Experiment gives Ba2LaNbO6 (C2/m) a volume of 15.61 Å³/atom (300 K, diffraction). According to HISS, Ba2LaNbO6 (space group C2/m) has a volume of 15.9 Å³ per atom. At the PBEsol level, Ru2Ni (space group C2/c) shows a volume of 12.4 Å³ per atom. According to HSE06+D3(BJ), OI2 (space group I41/amd) has a volume of 27.8 Å³ per atom. At the HSE06 level, Rb2HfCl4Br2 (space group I4/m) shows a volume of 33.5 Å³ per atom. At the LDA level, Ag5Sn (space group R32) shows a volume of 17.2 Å³ per atom. At the r2SCAN level, Hf2NbNi6Ga3 (space group Immm) shows a volume of 13.5 Å³ per atom. In experiments on unstrained TaB (Cmcm), the volume is 11.21 Å³/atom (diffraction). According to HSE06, CrB-type TaB (uniaxial strain ∥ [001]: +1.5%) has a volume of 11.3 Å³ per atom. According to LDA, Ba2CuAgGe6 (space group Amm2) has a volume of 20.8 Å³ per atom.